First-principles data

DFT-r2SCAN run on Fe3Co4Ni2Sn3 in P-3m1 finished: net moment = 1.3 μB/atom
LAK run on FePbGeTaO6 in F-43m finished: net moment = 0.5 μB/atom
DFT-PBEsol run on MoSeO4 in #65 (remark: not the ground state) finished: net moment = 0.2 μB/atom
DFT-PBEsol run on MnVP2Br2 in #6 finished: net moment = 0.4 μB/atom
PBE+U run on spinel MnIn2O4, +0.75% biaxial strain in the (001) plane finished: net moment = 0.0 μB/atom
optB88-vdW run on CdMnSSe in #8 finished: net moment = 1.2 μB/atom
DFT-r2SCAN run on NiPt in #166 finished: net moment = 0.6 μB/atom; vs experiment: NiPt (disordered, Fm-3m): saturation moment per atom 0.25 μB (disordered, vibrating sample magnetometer)
rSCAN run on Cs3CoBr5 in #140, +2% biaxial strain in the (001) plane finished: net moment = 0.3 μB/atom
optB86b-vdW run on V2SSe3 in #156, +2% biaxial strain in the (0001) plane, other dimensions held finished: net moment = 0.3 μB/atom
DFT-PBE run on Fe3C2 in #139, +0.5% biaxial strain in the (001) plane finished: net moment = 0.8 μB/atom
RPBE run on Ta2CrC3 in #71 finished: net moment = 0.4 μB/atom
DFT-PBEsol run on perovskite RbVF3 finished: net moment = 0.0 μB/atom
DFT-HSE06 run on HfTi2VO8 in #3, -0.8% biaxial strain in the (010) plane finished: net moment = 0.1 μB/atom
DFT (LDA) run on KCr3O8 in #12, -2% uniaxial strain along [001] finished: net moment = 0.2 μB/atom
AM05 run on γ-nickel orthosilicate finished: net moment = 0.6 μB/atom
DFT-r2SCAN run on bcc iron finished: net moment = 2.6 μB/atom; vs experiment: saturation moment per atom 2.22 μB (from saturation magnetisation)
DFT-PBE run on Mn6RuPtN2 in #123, +1.5% biaxial strain in the (001) plane, other dimensions held (remark: doubtful) finished: net moment = 1.2 μB/atom
DFT-PBE run on Co6PdNi in #6, -4.5% biaxial strain in the (001) plane finished: net moment = 1.3 μB/atom
DFT-PBE run on γ′-trinickel aluminide in #221, +0.8% uniaxial strain along [001] finished: net moment = 0.2 μB/atom; vs experiment: unstrained Ni3Al (Pm-3m): net moment 0.0563 μB/atom (at a low temperature)
DFT (LDA) run on Sr2FeCoO6 in Fm-3m finished: net moment = 0.5 μB/atom; vs experiment: SrFe0.5Co0.5O3 (alloy, Pm-3m): saturation moment per atom 0.6 μB
WC run on MnO (manganese(II) oxide) in #166, -1.5% biaxial strain in the (0001) plane, other dimensions held finished: net moment = 0.0 μB/atom
PW91 run on rutile manganese(II) fluoride in #136, +3.6% biaxial strain in the (001) plane (remark: not the ground state) finished: net moment = 1.7 μB/atom
DFT-PBEsol run on SmLaSb2Te2 in P4mm, -1.5% biaxial strain in the (100) plane finished: net moment = 0.9 μB/atom
BLYP run on Fe3P2O10 in #12, +2% uniaxial strain along [100] finished: net moment = 0.8 μB/atom